Calculated properties

[r2SCAN] SrCu (space group #194): volume per atom = 31 Å³/atom
[r2SCAN] Ga4SiS4 (111) (space group #205): surface energy γ = 0.7 J/m^2
[HSE06] NaP5 (space group #62): theoretical band gap = 2.0 eV
[r2SCAN] Mo5Ge3 (space group #140): density ρ = 9.64 g/cm3, energy above the convex hull of competing phases = 47 meV atom⁻¹, cohesive energy of the solid = 5.08 eV/atom, N(EF) = 0.53 per eV per atom
[r2SCAN] FeSi-type PdGa: volume per atom = 15 Å³/atom [measured: volume 14.68 Å³/atom (295 K, diffraction)]
[r2SCAN] In4SbTe3 (space group I4/mmm), (100) surface: r2SCAN Ead(OH) = 0.46 eV
[r2SCAN+rVV10] Pb8Te (space group #139): total magnetic moment per atom = 0.0 Bohr magnetons per atom
[r2SCAN] Hf2TaMn3 (space group #164): theoretical band gap = 0.0 eV